Computed values

[r2SCAN+DMFT on the frontier bands at 600 K, paramagnetic] zircon-type TmCrO₄, bands: r2scan, kelvin: 600 (remark: 4f levels left out; 4f moments left out): paramagnetic DMFT energy gap in a low-energy model of the frontier bands = 2.5 eV, long-lived local moment along one axis from paramagnetic DMFT on the frontier bands = 1 μB
[DFT (r2SCAN)] LiTi₃C₂ (P6₃/mmc, No. 194), spin-restricted: modulus of rigidity = 43 GPa, elastic modulus = 110 GPa
[DFT-PBE] Ti₂WOs₃Si₃ (Ima2, No. 46): magnetic moment per atom = 0.00 Bohr magnetons per atom
[r2SCAN+U] CrTiTaO₆ (P4₂nm, No. 102): computed minimum direct band gap = 2.02 eV
[r2SCAN0] CaSiF₆ (R-3m, No. 166): formation enthalpy = -3.84 eV/atom; vs measured: CaSiF6 (tetragonal): formation enthalpy -2824 kJ/mol, or -3.659 eV/atom (298.15 K)
[r2SCAN+rVV10] Ba2HfS4 (I4/mmm): magnetic moment per atom = 0.00 Bohr magnetons per atom
[DFT (r2SCAN)] MgMnO₃ (R-3, No. 148): maximum on-site magnetic moment = 2.50 μB, magnetisation μ0M = 0.00 T, ferromagnetic stabilization energy relative to the lowest competing magnetic order = -2 meV per magnetic atom; vs measured: ordered moment 2.527 μB (for Mn, 3 K, powder neutron diffraction)
[DFT (r2SCAN)] Pd₆In₂B (I4/mmm, No. 139): magnetic moment per atom = 0.00 Bohr magnetons per atom
[r2SCAN+rVV10] AgTcCl6 (C2): magnetic moment per atom = 0.25 Bohr magnetons per atom
[DFT (r2SCAN)] Li8Sr2Ga9 (R-3m): volumetric mass density = 4.02 g cm⁻³, atomisation energy per atom = 2.52 eV/atom
[r2SCAN+rVV10] CsSrBi (F-43m, No. 216): volume per atom = 50.7 Å³ per atom
[DFT-PBE] Cs₃MnBr₅ (I4/mcm, No. 140): maximum on-site magnetic moment = 4.21 μB, magnetisation μ0M = 0.00 T, ferromagnetic stabilization energy relative to the lowest competing magnetic order = -1 meV per magnetic atom
[DFT (r2SCAN)] Cs₂NaFe₂S₄ (C2, No. 5): maximum on-site magnetic moment = 3.39 μB, magnetisation μ0M = 0.00 T, ferromagnetic stabilization energy relative to the lowest competing magnetic order = -208 meV per magnetic atom
[r2SCAN+rVV10] BaAg₅ (P6/mmm, No. 191): formation enthalpy = -0.15 eV/atom
[r2SCAN+U] CoZrI₅F (P1, No. 1): computed minimum direct band gap = 1.97 eV
[DFT (r2SCAN)] Th₃Ir₄Si₄ (Immm, No. 71): magnetic moment per atom = 0.00 Bohr magnetons per atom
[DFT (r2SCAN)] KTaTe₃ (P6₃/mmc, No. 194): volume per atom = 34.7 Å³ per atom; vs measured: KTaTe3 (P21/c): volume 33.06 Å³/atom (293 K, diffraction)
[DFT (r2SCAN)] Rh₈Hg₂Cd₃Sn₃ (Pm-3m, No. 221): volumetric mass density = 12.12 g cm⁻³, energy relative to competing phases = 33 meV atom⁻¹, atomisation energy per atom = 3.87 eV/atom, density of states at the Fermi level = 0.24 per eV per atom
[DFT (r2SCAN)] NpPuAs3Te (P21/m): volume per atom = 24.4 Å³ per atom
[hybrid DFT (HSE06)] CsRb₂(BF₄)F₂ (P-4m2, No. 115): computed minimum direct band gap = 5.93 eV
[hybrid DFT (HSE06)] CsMgAuSe₂ (Cccm, No. 66): computed E_gap = 3.03 eV
[hybrid DFT (HSE06)] BaSc₂O₄ (Cmcm, No. 63): computed E_gap = 4.16 eV
[vdW-DF3-opt2] KLaF4 (R-3m): volume per atom = 17.7 Å³ per atom
[DFT (r2SCAN)] Zr2TiAg2 (I4/mmm): magnetic moment per atom = 0.00 Bohr magnetons per atom